Formula & Space group & System & Method & Result & measured \\
\hline
AlBeLiO₃ & R3m & - & r2SCAN & bulk modulus B 172 GPa & - \\
BaSiI & I4̄ & temperature: 300 & Boltzmann equation in r2SCAN & mean phonon thermal conductivity at 300 K calculated with the r2SCAN functional 0.27 W m⁻¹ K⁻¹; κ_lat along the lowest-conductivity axis (T = 300 K, BTE, r²SCAN) 0.26 W m⁻¹ K⁻¹; ratio of maximum to minimum directional lattice thermal conductivity at 300 K from the Boltzmann transport equation with the r2SCAN functional 1.11; r2SCAN Boltzmann-equation mean phonon linewidth relative to frequency at 300 K 5.43 %; wave-like tunneling fraction of the lattice thermal conductivity at 300 K from the Boltzmann transport equation with r2SCAN 32.37 % & - \\
AlSb (aluminum antimonide) & Pm3̄n & (221) surface plane & r2SCAN & surface energy γ 0.37 J/m² & - \\
AlW₂B₂ & P4/mbm & - & r2SCAN+rVV10 & calculated VBM–CBM gap 0.00 eV & - \\
SrTcO3 & I4/mcm & - & r2SCAN & formation energy -2.43 eV per atom & - \\
La₃PS₂ & Immm & - & r2SCAN, from the optical spectrum & Drude plasma energy ħω_p 4.75 eV & - \\
Re₂Sc₃Ge₃ & P6₃/mcm & - & r2SCAN & bulk modulus B 153 GPa & - \\
TiSe₂ (titanium diselenide) & P6₃/mmc & - & r2SCAN+D4 & volume per atom 22.8 Å^3/atom & TiSe2 (P-3m1): volume = 21.60 Å³/atom (diffraction) \\
Co₂LuSi₂ & I4/mmm & - & PBEsol & ρ(300 K) for 8 nm × 8 nm wire 19.5 micro-ohm cm & - \\
V₂Ti₂BeMgO₈ & C222₁ & gap: HSE06, wavelength: 589, thickness: 30 & r2SCAN+U with independent particles and HSE06's gap, at 589 nm & refractive index n at 589 nm (below the direct band gap) 2.97; refractive-index anisotropy Δn at 589 nm (when below the direct energy gap) 0.234 & - \\
Cs₂I₄O₁₁ & P2₁ & - & HSE06 & calculated Eg (direct) 4.52 eV; calculated Eg^SOC 4.41 eV; ρ_calc 4.63 g/cm³; energy above the convex hull of competing phases 8 meV/atom & - \\
SnHfSrS₄ & Pnma & carriers: electrons & HSE06 & HSE06 conduction-band effective mass in the light-mass direction 0.24 m_e; HSE06 electron effective mass along the heaviest direction 3.61 m_e; assured electron density-of-states effective mass (HSE06) 1.24 m_e; HSE06 Fermi surface complexity factor for electrons 2.9; assured HSE06 conduction-band complexity factor 2.9; smallest HSE06 direct gap between the first and second conduction bands near the band edge 0.00 eV & - \\
ScTiN2 & I41/amd & - & PBEsol & rigidity modulus 191 GPa; modulus of elasticity 459 GPa & - \\
HfRu₂Ge & Fm3̄m & - & HSE06 & calculated Eg (direct) 0.59 eV & - \\
InSiSe₃ & R3̄ & - & r2SCAN+rVV10 & bulk modulus B 33 GPa & - \\
AuCoO₂ & R3̄m & - & r2SCAN+U & volume per atom 11.0 Å^3/atom & - \\
BF₁₃SeOC₂(102) surface & P1 & - & r2SCAN+D4 & surface energy γ 0.08 J/m² & - \\
IrW₃C₂ & P6̄m2 & - & r2SCAN & calculated VBM–CBM gap 0.00 eV & - \\
InSn3 & Pm-3m & - & G₀W₀@r2SCAN & hot-electron lifetime at 2 eV (G0W0) 10.0 fs; λ_IMFP of electrons at an energy of 2 eV (G0W0) 12.8 nm; λ_IMFP of electrons at an energy of 5 eV (G0W0) 2.6 nm; quasihole lifetime at 2 eV from one-shot GW 8.3 fs; hole λ_inel (2 eV, G₀W₀) 10.7 nm & - \\
WNbCsO₆ & Cc & - & r2SCAN & formation energy -2.65 eV per atom & - \\
PF₃ (phosphorus trifluoride) & P6₃mc & (202̄1) surface plane & r2SCAN+rVV10 & surface energy γ 0.10 J/m² & - \\
ZnBa₂As₂ & Ibam & temperature: 300 & Boltzmann equation in the hybrid HSE06 & average lattice thermal conductivity at 300 K from the Boltzmann transport equation (HSE06) 1.27 W m⁻¹ K⁻¹; lattice contribution to the thermal conductivity at 300 K, minimized over direction (Boltzmann equation, HSE06 hybrid functional) 1.01 W m⁻¹ K⁻¹; ratio of largest to smallest principal lattice thermal conductivity at 300 K from the phonon Boltzmann equation at the HSE06 level 1.54; average phonon linewidth-to-frequency ratio at 300 K from the Boltzmann transport equation with HSE06 2.82 %; off-diagonal share of the lattice thermal conductivity at 300 K in an HSE06 BTE calculation 9.83 % & - \\
Ruddlesden-Popper ZrBa₂O₄ & - & - & r2SCAN+rVV10 & ρ_calc 6.08 g/cm³; energy above the convex hull of competing phases -8 meV/atom; energy of cohesion 6.57 eV per atom & - \\
Mo4TcSiB2 & I4/mcm & - & r2SCAN & magnetization M 0.00 μB/atom & - \\